Calculated properties

monoclinic HfO2 by GGA-PBE -> average volume per atom 11.8 Å³ per atom [measured: volume 11.53 Å³/atom (diffraction)]
Zn3As2 (Pn-3m) by GGA-PBEsol -> average volume per atom 19.9 Å³ per atom [measured: volume 19.61 Å³/atom (diffraction)]
Ge2STe (P4/mmm) by GGA-PBE -> average volume per atom 24.0 Å³ per atom
AgInSn2 (C2/m) by AM05 -> average volume per atom 24.2 Å³ per atom
face-centered cubic Pt, +1.6% (001) biaxial strain by GFN1-xTB (tight binding) -> average volume per atom 17.3 Å³ per atom [measured: unstrained Pt (Fm-3m): volume 15.08 Å³/atom (diffraction)]
GeC (P3m1), -3% (0001) biaxial strain by GGA-PBEsol -> average volume per atom 11.3 Å³ per atom
Mg2SiO4 (P-3m1), started as C2/m by rigid-ion Morse (force field) -> average volume per atom 11.0 Å³ per atom [measured: Mg2SiO4 (Pnma): volume 10.34 Å³/atom (diffraction)]
GaSb-I, -1.5% uniaxial strain parallel to [111] by rev-vdW-DF2 -> average volume per atom 29.9 Å³ per atom
SnBiSbTe4 (I-4m2) by GGA-PBE -> average volume per atom 34.9 Å³ per atom
B2NP (P3m1), 4 GPa by GFN1-xTB (tight binding) -> average volume per atom 9.4 Å³ per atom
Ni3ISn2N (R3m), -0.5% uniaxial strain parallel to [1-100] by GGA-PBEsol -> average volume per atom 17.0 Å³ per atom
CsInV2O7 (P2/c) by PBE+U -> average volume per atom 15.1 Å³ per atom
Mg2CuGeO4 (Cm), -0.75% uniaxial strain parallel to [001] by optB88-vdW -> average volume per atom 10.6 Å³ per atom
In3Al2As5 (I-4m2) by AM05 -> average volume per atom 26.5 Å³ per atom
Al2Cu (C2/m), +0.5% (001) biaxial strain by GGA-PBE -> average volume per atom 14.7 Å³ per atom [measured: unstrained Al2Cu (I4/mcm): volume 14.96 Å³/atom (diffraction)]
SiPbN2F2 (Cmmm) by AM05 -> average volume per atom 12.1 Å³ per atom
HfZr2TiO8 (I-4), +2% uniaxial strain parallel to [001] by GGA-PBEsol -> average volume per atom 11.0 Å³ per atom
TiPtS2Se2 (P2/m) by r2SCAN+D3(BJ)-ATM -> average volume per atom 21.1 Å³ per atom
VTaGe4 (Pmc21), -1% uniaxial strain along [001] by GGA-PBEsol -> average volume per atom 15.8 Å³ per atom
YPdGe (F-43m) by PET-MAD-S 1.6 (machine-learned potential) -> average volume per atom 21.8 Å³ per atom
AgIn2Sn2 (Fmm2), 1 GPa by GGA-PBEsol -> average volume per atom 23.6 Å³ per atom
AgGaSSe (I2_12_12_1) by GGA-PBEsol -> average volume per atom 22.7 Å³ per atom
Ni (P6/mmm) by MEAM (force field) -> average volume per atom 11.1 Å³ per atom [measured: Ni (Fm-3m): volume 10.94 Å³/atom (293 K, diffraction)]
VSnS4 (Cmmm), 3 GPa by GGA-PBEsol -> average volume per atom 19.5 Å³ per atom